First-principles data

LDA predicts that calcite-type CNiO3 (remark: doubtful) has an electron effective mass of 6.01 m_0.
optB88-vdW gives monoclinic MoSi8W3 (space group C2/m) (at 2 GPa) a volume of 13.7 Å3/atom.
PBE+rVV10L gives B2 NiAl (space group Pm-3m) (on the lattice of NiGa) a total magnetic moment per atom of 0.00 Bohr magnetons per atom.
PET-MAD-S 1.6 (machine-learned potential) gives cubic ReSTe (space group F-43m) a volume of 21.3 Å3/atom. When it is measured, the volume is 21.19 Å³/atom (diffraction).
PW91 predicts that In2AlPSb2 (space group P3m1) has a bulk elastic modulus of 46 GPa.
PET-OMat-S (machine-learned potential) gives InB4N4P (space group R3m) a volume of 8.7 Å3/atom.
r²SCAN gives cubic Fe3O4 (space group Fd-3m) (remark: not the ground state) a total magnetic moment per atom of 1.42 Bohr magnetons per atom. In the lab, it shows a saturation moment per atom of 0.586 μB (inverse spinel, low temperature).
TASK predicts that SeCl4 (space group P212121) (remark: doubtful) has a reciprocal of the direction-averaged inverse hole effective mass of 1.877 m_0.
SevenNet-l3i5 (machine-learned potential) predicts that tetragonal Ga2SrZn2 (space group P4/nmm) has a bulk elastic modulus of 50 GPa.
PBE gives MnFePd6 (space group P4/mmm) a DOS within ~0.2 eV of EF of 0.742 states/eV per atom, a spin polarisation of the electronic states near the Fermi level of -19.13 % and a maximum site-projected spin moment of 3.911 μ_B.
HSE03 predicts that trigonal MoSe3TeW (space group P3m1) has a calculated Eg of 0.96 eV.
PBE gives AlCTi2 MAX phase (space group P63/mmc) a DOS within ~0.2 eV of EF of 0.348 states/eV per atom.
r²SCAN predicts that monoclinic AlGa4InSb6 (space group Cm) has a calculated smallest direct gap of 0.286 eV.
vdW-DF2 predicts that orthorhombic HfSi4Ti3 (space group Pmmm) (biaxially strained by +3% in the (001) plane) has a DOS within ~0.2 eV of EF of 0.581 states/eV per atom.
PBE gives trigonal AgCr2K3O8 (space group P-3m1) (sheared by +1.12% between the [0001] and [1-100] axes) a mean nearest-neighbour distance of 1.943 Å, a d_min(Ag–first shell) of 2.405 Å and a maximum distance from Ag to its first-shell neighbors of 2.435 Å.
SevenNet-l3i5 (machine-learned potential) gives monoclinic GeNi3RuSi3 (space group Pm) a bulk elastic modulus of 178 GPa.
r²SCAN gives trigonal BGa2Sb3 (space group P3m1) (at 1.5 GPa) a volume of 24.7 Å3/atom.
HSE06@PBE gives tetragonal HfO6SnSr2 (space group P4/m) (biaxially strained by +2% in the (001) plane) a calculated Eg of 5.00 eV.
r²SCAN+rVV10 gives trigonal SSe7W4 (space group P3m1) a volume of 20.4 Å3/atom.
HSEsol gives tetragonal Cd4Se5Zn (space group I-4m2) a calculated smallest direct gap of 1.471 eV.
PBEsol predicts that Pb11Bi (space group Pmm2) (-1.6% uniaxial strain along [001]) has a volume of 29.6 Å3/atom.
r²SCAN predicts that a 2D slab of ReSeTe has a work function of 4.24 eV.
MEAM (force field) predicts that hexagonal CoCu (space group P-6m2) has a volume of 11.6 Å3/atom.
PBE predicts that Zn2Hg2SeTe3 (space group Cm) has a heat of formation of -0.30 eV atom⁻¹.